Computed values

| compound | symmetry | theory | bulk modulus [GPa] | measured |
|---|---|---|---|---|
| In3Ga2AlSb6 | C2 | PET-OMat-S (machine-learned potential) | 40 | - |
| orthorhombic Nb₃W₄Mo | Cmm2 | PET-OMat-S (machine-learned potential) | 232 | - |
| trigonal Te | P3121 | PET-OMat-S (machine-learned potential) | 24 | bulk modulus 19 GPa |
| Nb | Im-3m | rev-vdW-DF2 | 177 | bulk modulus 170.2 GPa (bcc) |
| dhcp Al | P63/mmc | GGA-PBEsol | 82 | Al (fcc, Fm-3m): bulk modulus 76 GPa |
| trigonal Zn₅HgSe₆ | P3m1 | SevenNet-0 (machine-learned potential) | 54 | - |
| tetragonal LiBeAs | P4/nmm | GGA-PBE | 55 | - |
| α-mercury sulfide | - | rev-vdW-DF2 | 23 | bulk modulus 19.4 GPa (powder, high-pressure X-ray diffraction to 20 GPa) |